Computed values

## K2Pb2Se3 [C2/c], (11-1) surface
r2SCAN+rVV10 results
E_surf: 0.28 J/m2

## monoclinic Na4B2O5 [C2/c, monoclinic]
derived from diffusion Monte Carlo on cohesion (with LDA's fixed nodes) and from the RPA on formation and cohesion (on r2SCAN's orbitals) results
RPA underestimation of the cohesive energy: 0.25 eV/atom

## rhombohedral thallium lanthanum selenide (TlLaSe2) [R-3m, rhombohedral], (0001) slab
r2SCAN+rVV10 results
E_surf: 0.31 J/m2

## orthorhombic ordered Cs0.75Na0.25Pb [Cmcm, orthorhombic]
r2SCAN results
net magnetic moment μ: 0.00 μB per atom

## monoclinic lead hafnium zirconium oxide (Pb2HfZrO6) [Cm, monoclinic]
HSE06 results
theoretical band-gap energy: 3.69 eV

## tetragonal nickel aluminum arsenide (Ni7AlAs2) [I4/mmm, tetragonal], (001) slab, spin polarization neglected
r2SCAN results
E_surf: 1.45 J/m2

## rhombohedral intermetallic Li2La2Co15 [R-3m, rhombohedral]
r2SCAN results
shear elastic modulus: 37 GPa
Young's modulus E: 102 GPa

## NbNi [R-3m]
r2SCAN results
ΔE_f: -0.21 eV/atom
experiment: NbNi (phase not stated): formation enthalpy -45.2 kJ/mol

## spinel Cu2GeO4 [I41/amd, tetragonal]
r2SCAN+U results
bulk modulus B_0: 122 GPa

## monoclinic InSb2Se3 [C2/m, monoclinic]
r2SCAN+rVV10 results
net magnetic moment μ: 0.00 μB per atom

## AlTiN2 [R-3m], (10-14) surface
r2SCAN results
E_surf: 1.51 J/m2

## 2H-barium nickelate
r2SCAN, for its lowest face results
surface formation energy per unit area: 0.69 J/m2
surface ionization energy: 3.88 eV

## tetragonal lanthanum zinc oxide (La4Zn2O) [I4/mmm, tetragonal], (112) slab
r2SCAN results
E_surf: 0.90 J/m2

## perovskite potassium zinc fluoride [Pm-3m, cubic]
r2SCAN results
average volume per atom: 13.2 A^3/atom
experiment: volume 13.29 Å³/atom (diffraction)

## tetragonal intermetallic Zr5Co4Ni (103) surface [P4/mmm, tetragonal]
r2SCAN results
E_surf: 2.15 J/m2

## hexagonal intermetallic LaMgAg [P-62m, hexagonal]
derived from VASP (r2SCAN) and from the RPA on formation and cohesion (on r2SCAN's orbitals) results
random-phase approximation energy of formation relative to the DFT value: 0.041 eV/atom